Calculations on Ag4PdNiSn2 [P-4m2] (+1.5% shear strain between [001] and [110]) with PBE yield an energy difference ΔE with respect to the unstrained lattice of 0.570 meV atom⁻¹ and a τ of 0.675 GPa.

Calculations on Cd2SSe [P3m1] with LDA (remark: without LO-TO splitting) yield a highest optical phonon frequency at Γ of 280 1/cm.

With r2SCAN, we obtain for monoclinic GeSiCSn [Cm, monoclinic] a smallest first-neighbour distance of germanium of 2.431 Å and a longest Ge–X distance (X = first-shell neighbor) of 3.124 Å.

Calculations on Al3PAsSb [P3m1] with GW (G0W0 from PBE) yield a calculated E$_g$^dir of 1.276 eV.

With PBE, we obtain for Tl3RuF6 [Fm-3m] a lattice parameter along the a axis of 9.262 Å, a crystal density of 6.924 g/cm³ and a ⟨d$_{NN}$⟩ of 2.326 Å.

With r2SCAN, we obtain for TiVGe4 [F222] (+2% uniaxial strain along [010]) a longest V–X distance (X = first-shell neighbor) of 2.900 Å and an average transverse strain of -0.217 %.

Calculations on monoclinic LiCuAg$_6$O$_4$ [C2, monoclinic] ((010) plane strained biaxially by -1%) with PBE (remark: doubtful: the cells may differ in a second way, such as a distortion that only some of them made, so their differences needn't come from the stated change) yield a lattice constant b of 9.970 Å, a crystal density of 7.291 g/cm³, a ⟨d$_{NN}$⟩ of 2.086 Å, a smallest first-neighbour distance of oxygen of 2.002 Å, a longest O–X distance (X = first-shell neighbor) of 2.227 Å and a strain perpendicular to the (010) plane of 2.160 %.

Calculations on tetragonal Pb$_2$ZrNbO$_6$ [P4/mmm, tetragonal] (-1.5% [001] uniaxial strain) with PBE yield a near-Fermi-level density of states (DOS, window half-width ≈ 0.2 eV) of 0.369 states/eV per atom and a uniaxial stress (tension positive) of -3.773 GPa.

With PBE, we obtain for trigonal NiIn [P3m1, trigonal] (same cell size and shape as AgIn) a spin polarization near E$_F$ of -44.34 % and a maximum spin magnetic moment on a single atom of 0.257 Bohr magnetons.

With PBE, we obtain for Pd2GeBi [Cm] (at 5 GPa) a lattice parameter along the a axis of 6.932 Å, a lattice constant b of 8.389 Å, a unit cell dimension c of 5.374 Å, a crystal density of 11.04 g/cm³, a ⟨d$_{NN}$⟩ of 2.698 Å and a smallest first-neighbour distance of germanium of 2.627 Å.

Calculations on rhombohedral Zn$_5$SSe$_4$ [R3m, rhombohedral] ((0001) plane strained biaxially by +1%) with WC yield a mean atomic volume of 22.0 Å3/atom.

With GFN1-xTB (tight binding), we obtain for cubic Al$_3$GaP$_4$ [P$\bar{4}$3m, cubic] ((111) plane strained biaxially by -1.6%) a mean atomic volume of 21.2 Å3/atom.

With PBE, we obtain for hexagonal AuCuSn$_2$ [P$\bar{6}$m2, hexagonal] a heat of formation of -0.12 eV per atom.

Calculations on rhombohedral ScInN$_2$ [R$\bar{3}$m, rhombohedral] (-0.75% [0001] uniaxial strain) with PBEsol yield an energy difference ΔE with respect to the unstrained lattice of 0.674 meV atom⁻¹ and a uniaxial stress (tension positive) of -2.377 GPa.

With HSE06, we obtain for orthorhombic YSc$_6$InN$_8$ [Pmm2, orthorhombic] a calculated E$_g$^dir of 1.342 eV.

With PBEsol, we obtain for rhombohedral Sc$_2$Fe$_{17}$C$_3$ [R$\bar{3}$m, rhombohedral] (+2.4% axial strain along [0001] at fixed cross-section) (remark: doubtful) an energy difference ΔE with respect to the unstrained lattice of 5.842 meV atom⁻¹.

Calculations on Hf2Si3C5 [R3m] (+3% biaxial strain in the (0001) plane) with SCAN yield a harmonic average of the effective mass of holes over crystal directions of 0.750 mₑ.

With PBE+D3(BJ), we obtain for 3R-tungsten(IV) sulfide a crystal density of 7.905 g/cm³, a ⟨d$_{NN}$⟩ of 2.407 Å, a lattice parameter along the a axis of 3.157 Å, a unit cell dimension c of 18.10 Å and a minimum pair distance r$_{min}$ around W sites of 2.407 Å. Measurements on it find a density of 7.73 g/cm³ (3R) and a = 3.162, c = 18.5 Å (rhombohedral).

With PBE, we obtain for tetragonal LaYAl$_2$O$_6$ [I$\bar{4}$2m, tetragonal] ((100) plane strained biaxially by +3%) a harmonic average of the effective mass of holes over crystal directions of 0.969 mₑ.

With PBE, we obtain for monoclinic In$_2$GeSiO$_7$ [Pm, monoclinic] a mean atomic volume of 12.8 Å3/atom.

Calculations on zinc-blende AlAs [F-43m] (at 2 GPa) with PBE+D4 yield a mean atomic volume of 22.2 Å3/atom. As measured, AlAs (F-43m) at ambient pressure has a volume of 22.67 Å³/atom (diffraction).

With PBE, we obtain for rhombohedral Zn$_2$HfSnO$_6$ [R3, rhombohedral] (-1.5% [0001] uniaxial strain) an electron band mass of 0.28 mₑ.

Calculations on trigonal Mg$_2$CdZnO$_4$ [P3m1, trigonal] (P3m1 ordered phase, 40% dissimilar pairs) with SevenNet-0 (machine-learned potential) yield an E$_{rel}$ (reference: P3m1 ordering, 20% unlike pairs) of 0.844 meV atom⁻¹.

With LDA, we obtain for InSc5GaN7 [Cm] an electron band mass of 0.40 mₑ.